LaIr2B2 (I4/mmm)
functional: isotropic Eliashberg theory in PBEsol
isotropic Migdal–Eliashberg critical temperature: 0.0 K

Ti₂InC MAX phase
functional: isotropic Eliashberg theory in PBEsol
isotropic Migdal–Eliashberg critical temperature: 0.0 K
expt.: superconducting temperature = 3.1 K

tetragonal Ag₂CdZn (P4/mmm, #123)
functional: isotropic Eliashberg theory in PBEsol
isotropic Migdal–Eliashberg critical temperature: 0.0 K

hexagonal LiRh₆BeP₃ (P-6m2, #187)
functional: isotropic Eliashberg theory in PBEsol
isotropic Migdal–Eliashberg critical temperature: 0.0 K

BaPt3Ge (P4mm)
functional: isotropic Eliashberg theory in PBEsol
isotropic Migdal–Eliashberg critical temperature: 0.0 K

B2 MgAu (Pm-3m, #221)
functional: isotropic Eliashberg theory in PBEsol
isotropic Migdal–Eliashberg critical temperature: 0.0 K

A15 Nb₃Pb (Pm-3n, #223)
functional: isotropic Eliashberg theory in PBEsol
isotropic Migdal–Eliashberg critical temperature: 26.2 K
expt.: superconducting temperature = 8 K (A15)

inverse perovskite Sc₃AlN
functional: isotropic Eliashberg theory in PBEsol
isotropic Migdal–Eliashberg critical temperature: 0.0 K

tetragonal BaRh₂P₂ (I4/mmm, #139)
functional: isotropic Eliashberg theory in PBEsol
isotropic Migdal–Eliashberg critical temperature: 1.0 K
expt.: superconducting temperature = 1 K (by resistivity and heat capacity, on single crystals)

TcIr7 (Fm-3m)
functional: isotropic Eliashberg theory in PBEsol
isotropic Migdal–Eliashberg critical temperature: 0.8 K

rhombohedral La₂Rh₃Zn (R-3m, #166)
functional: isotropic Eliashberg theory in PBEsol
isotropic Migdal–Eliashberg critical temperature: 1.2 K

tetragonal ErNb₄C₅ (I4/m, #87)
functional: isotropic Eliashberg theory in r2SCAN
isotropic Migdal–Eliashberg critical temperature: 12.4 K